First-principles data

AgSeO3 (P21/m) by GGA-PBEsol (remark: doubtful) -> E_form -0.48 eV per atom
BiFeO3 (#99) by r²SCAN+rVV10 -> largest single-site spin moment (m_max) 3.935 μB [lab value: BiFeO3 (rhombohedrally distorted perovskite, R3c): ordered moment = 4.11 μB (single crystal, for Fe)]
AlTa4W5 (#123) by GGA-PBEsol -> calculated electronic band gap 0.00 eV
chalcopyrite CuGaS2, -3% uniaxial strain along [110] by GLLB-SC -> conduction-band effective mass 0.18 m_e [lab value: unstrained CuGaS2 (I-42d): electron mass = 0.13 m_e (phase-shift-difference)]
C2H6Cl5SeTa (#36), +1% biaxial strain in the (001) plane by HSE06+D3 -> calculated electronic band gap 3.33 eV
Zr4IrRhCo2 (Amm2) by MACE-MPA-0 (machine-learned potential) -> E_form -0.53 eV per atom
Ti5Ta (#38) by r²SCAN -> near-Fermi-level density of states (DOS, window half-width ≈ 0.2 eV) 1.255 states/eV per atom
TiTaCo4Pt2 (#25) by BEEF-vdW -> magnetization M 0.34 μB/atom